{"formula": "Nb1 Ni2", "sg": "Immm", "xc": "HSE", "calculated band gap [eV]": 0.00}
{"formula": "Sc2Si", "sg": "Cmcm", "xc": "r2SCAN+SOC", "calculated band gap [eV]": 0.00}
{"formula": "ordered Ge0.25Sn0.75O2", "sg": "Pmmm", "xc": "PBE0", "calculated band gap [eV]": 3.44}
{"formula": "Mg1 Pb2 S3", "sg": "P-3m1", "xc": "r²SCAN", "calculated band gap [eV]": 0.73}
{"formula": "Br1 Cl2 I1", "sg": "P-1", "case": "at 8 GPa", "xc": "DFT-LDA", "calculated band gap [eV]": 0.56}
{"formula": "Ti1 V1", "sg": "Pm-3m", "xc": "DFT-LDA", "remark": "not the ground state; doubtful", "calculated band gap [eV]": 0.00}
{"formula": "Ga2AlN3", "sg": "Imm2", "case": "-1% biaxial strain in the (001) plane", "xc": "M06", "calculated band gap [eV]": 4.49, "measured": "Ga2AlN3 (alloy, P63mc): band gap = 4.09 eV (film, photoluminescence peak)"}
{"formula": "Pt5 Ta1", "sg": "C2/m", "case": "+1.5% (001) biaxial strain", "xc": "DFT-LDA", "calculated band gap [eV]": 0.00}
{"formula": "monoclinic HfO2", "xc": "r2SCANh", "calculated band gap [eV]": 5.42, "measured": "band gap = 5.9 eV"}
{"formula": "Al1 Co1 Ni1 Ti1", "sg": "Pmmm", "xc": "HLE17", "calculated band gap [eV]": 0.00}
{"formula": "Ca1 Mg1 O2", "sg": "Pmmn", "xc": "HSE", "calculated band gap [eV]": 5.90}
{"formula": "Al2 Sr1 Te4", "sg": "P4/nbm", "xc": "r²SCAN", "calculated band gap [eV]": 1.90}
{"formula": "S1 Ta1", "sg": "R-3m", "xc": "GGA-PBEsol", "calculated band gap [eV]": 0.00}
{"formula": "Ga3 Hf2 Ir3 Mg3 Ti1", "sg": "Imm2", "xc": "PBEsol+DMFT", "calculated band gap [eV]": 1.07}
{"formula": "Br1 P1 Zn2", "sg": "I-42d", "xc": "RS-DDH", "calculated band gap [eV]": 2.98}
{"formula": "Cu3 S2 Te2 V1", "sg": "Cmm2", "xc": "DFT-LDA", "calculated band gap [eV]": 0.49}
{"formula": "ZrV2S4Se2", "sg": "P-3m1", "case": "-0.75% biaxial strain in the (0001) plane", "xc": "HSE", "remark": "doubtful", "calculated band gap [eV]": 0.37}
{"formula": "Mg1 O3 Sn1", "sg": "C2/m", "xc": "r²SCAN", "calculated band gap [eV]": 2.87, "measured": "Mg1 O3 Sn1 (phase not stated): optical gap = 3.38 eV (film, direct allowed, spray-deposited from 1:1 Mg:Sn solution, annealed at 500 C, Tauc plot)"}
{"formula": "rutile VO2", "sg": "P42/mnm", "case": "+2% uniaxial strain along [110], other dimensions held", "xc": "GGA-PBEsol", "calculated band gap [eV]": 0.00, "measured": "unstrained VO2 (monoclinic, P21/c): optical gap = 0.62 eV (semiconducting phase, just below the 340 K transition, optical measurements)"}
{"formula": "Al2 Pt1 Si1 Sr1", "sg": "I4mm", "xc": "HSE", "calculated band gap [eV]": 0.00}
{"formula": "As3 B4 Ga2 Sb3", "sg": "P3m1", "case": "+2% (0001) biaxial strain", "xc": "M08-SO", "calculated band gap [eV]": 2.87}
{"formula": "In1 S2 Sb1", "sg": "P4/mmm", "xc": "HSE", "calculated band gap [eV]": 0.00}
{"formula": "Ag1 Cl6 Rb1 Sn1", "sg": "P312", "xc": "GGA-PBEsol", "calculated band gap [eV]": 1.65}
{"formula": "Fe6Ir2RhAu3", "sg": "C2/m", "xc": "PBEsol+DMFT", "calculated band gap [eV]": 0.00}